Computed values

As measured, Si0.5Ge0.5 (diamond-type random alloy, Fd-3m) has a highest zone-centre phonon of 490 cm⁻¹ (film, 300 K, Raman scattering). According to GFN1-xTB (tight binding), SiGe (Pmma) (+3.6% uniaxial strain along [001]) (remark: without LO-TO splitting) has a highest Γ-point phonon frequency of 417 1/cm.